{"compound": "Ga3B4P7", "space_group": "I-4m2, #119", "method": "LDA", "atomic volume [A^3/atom]": 14.6}
{"compound": "ZrPd2Si2", "space_group": "I4/mmm, #139", "method": "LDA", "atomic volume [A^3/atom]": 15.2}
{"compound": "MgSnSbBi", "space_group": "R3m", "method": "PET-OMat-S (machine-learned potential)", "atomic volume [A^3/atom]": 37.4}
{"compound": "ordered In0.25Ga0.75As", "space_group": "P3m1, #156", "method": "r²SCAN", "atomic volume [A^3/atom]": 24.2}
{"compound": "ordered In0.75Al0.25N", "space_group": "R3m, #160", "method": "optPBE-vdW", "atomic volume [A^3/atom]": 14.8}
{"compound": "TiSnS2Se2", "space_group": "C2, #5", "method": "GGA-PBEsol", "atomic volume [A^3/atom]": 26.9}
{"compound": "SrCaNCl", "space_group": "P63mc", "method": "r²SCAN", "atomic volume [A^3/atom]": 21.0}
{"compound": "beta-gold monoselenide", "space_group": "C2/m, #12", "system": "+1.5% strain applied along the [001] axis", "method": "r2SCAN+D3(BJ)", "atomic volume [A^3/atom]": 23.5, "experiment": "unstrained AuSe (C2/m): volume = 23.02 Å³/atom (diffraction)"}
{"compound": "ordered Ga0.5Al0.5P", "space_group": "R3m, #160", "method": "GGA-PBEsol", "atomic volume [A^3/atom]": 20.3}
{"compound": "CdZn3W4S16", "space_group": "P2", "method": "GGA-PBEsol", "atomic volume [A^3/atom]": 19.6}
{"compound": "Ac2O2Se", "space_group": "P-3m1, #164", "method": "GGA-PBEsol", "atomic volume [A^3/atom]": 22.4}
{"compound": "CoPdPt2N", "space_group": "P4/mmm, #123", "method": "r²SCAN", "atomic volume [A^3/atom]": 13.2}
{"compound": "Ti", "space_group": "P6/mmm", "method": "r²SCAN", "atomic volume [A^3/atom]": 17.0, "experiment": "Ti (P63/mmc): volume = 17.66 Å³/atom (diffraction)"}
{"compound": "ordered Mg0.25Cd0.75Te0.5S0.25Se0.25", "space_group": "Pm, #6", "method": "GGA-PBEsol", "atomic volume [A^3/atom]": 29.6}
{"compound": "barium nickelate (BaNiO3)", "space_group": "P63mc, #186", "method": "mBEEF", "atomic volume [A^3/atom]": 13.5, "experiment": "volume = 13.20 Å³/atom (diffraction)"}
{"compound": "Pb5SnS6", "space_group": "P-3m1, #164", "method": "PET-MAD-S 1.6 (machine-learned potential)", "atomic volume [A^3/atom]": 26.5}
{"compound": "Pt3Pd", "space_group": "I4/mmm", "method": "EAM (force field)", "atomic volume [A^3/atom]": 14.9}
{"compound": "calcium peroxide (CaO2)", "space_group": "Immm, #71", "system": "under biaxial strain of -0.75% in the (100) plane", "method": "LDA", "atomic volume [A^3/atom]": 11.9}
{"compound": "ordered ZnS0.5Se0.5", "space_group": "R3m, #160", "system": "under biaxial strain of -1% in the (0001) plane", "method": "MACE-MPA-0+D3(BJ) (machine-learned potential)", "atomic volume [A^3/atom]": 20.8}
{"compound": "La6BiO12", "space_group": "R-3, #148", "method": "GGA-PBEsol", "atomic volume [A^3/atom]": 16.2}
{"compound": "ordered MgTe0.75S0.25", "space_group": "Cm, #8", "method": "SCAN+rVV10", "atomic volume [A^3/atom]": 30.2}
{"compound": "Sr2AuSb", "space_group": "Fm-3m, #225", "method": "r²SCAN", "atomic volume [A^3/atom]": 30.7}
{"compound": "Li2CdSnTe4", "space_group": "I-4, #82", "method": "HSE", "atomic volume [A^3/atom]": 33.2}
{"compound": "Cd4Zn3S5Te2", "space_group": "R3m, #160", "system": "under biaxial strain of -1% in the (0001) plane", "method": "GGA-PBEsol", "atomic volume [A^3/atom]": 24.3}
{"compound": "TiAl4", "space_group": "R-3m, #166", "method": "r2SCAN+SOC", "atomic volume [A^3/atom]": 16.4}
{"compound": "Hf2Sn", "space_group": "I4/mmm, #139", "method": "LDA", "atomic volume [A^3/atom]": 20.4}
{"compound": "Cd5Se3Te2", "space_group": "Imm2", "system": "+1.6% biaxial strain in the (010) plane", "method": "HSE", "atomic volume [A^3/atom]": 32.0}
{"compound": "B5Al3P5As3", "space_group": "P3m1, #156", "method": "PET-OMAD-S (machine-learned potential)", "atomic volume [A^3/atom]": 15.3}
{"compound": "Mg2Pb2SnS5", "space_group": "R3m", "system": "-1.2% uniaxial strain along [0001]", "method": "HSE", "atomic volume [A^3/atom]": 22.4}
{"compound": "B4 magnesium selenide", "system": "under biaxial strain of +1.2% in the (10-10) plane", "method": "WC", "atomic volume [A^3/atom]": 26.5}
{"compound": "Al2GeS", "space_group": "I-42d, #122", "system": "under biaxial strain of -1.5% in the (110) plane", "method": "GGA-PBEsol", "atomic volume [A^3/atom]": 21.4}
{"compound": "InIBr2", "space_group": "Cm, #8", "method": "HSE06+D3", "atomic volume [A^3/atom]": 36.0}